Simulation summary

Ag<sub>9</sub>Al<sub>5</sub>In (space group R3, rhombohedral) by DFT-HSE06 -> volume 18.9 Å³/atom
Ga<sub>5</sub>Au<sub>2</sub>SnSb (space group Imm2, orthorhombic) by DFT-PBEsol -> energy of formation -0.08 eV/atom
Hf3ZrS8 (space group R-3m), +3.6% uniaxial strain along [1-100] by r2SCAN+D3(BJ) -> theoretical band gap 1.20 eV
PdNi5 (space group P-62m) by PBEsol+DMFT -> theoretical band gap 0.00 eV
BaCaRuBO6 (space group F-43m) by DFT-r2SCAN (remark: not the ground state) -> volume 10.6 Å³/atom
C<sub>14</sub>H<sub>14</sub>Cl<sub>2</sub>N<sub>2</sub>OZn (space group P-1, triclinic), pressure: 1 GPa by DFT (LDA) (remark: doubtful) -> hole mass (harmonic mean over directions) 1.732 m_e
BaCu<sub>2</sub>O<sub>2</sub> (space group I4<sub>1</sub>/amd, tetragonal) by DFT-PBEsol -> volume 16.1 Å³/atom; vs expt.: volume = 16.48 Å³/atom (diffraction)
Ir<sub>7</sub>In (space group Fm-3m, cubic) by BLYP (remark: doubtful) -> density of states within about 0.2 eV of the Fermi level 0.877 states/eV per atom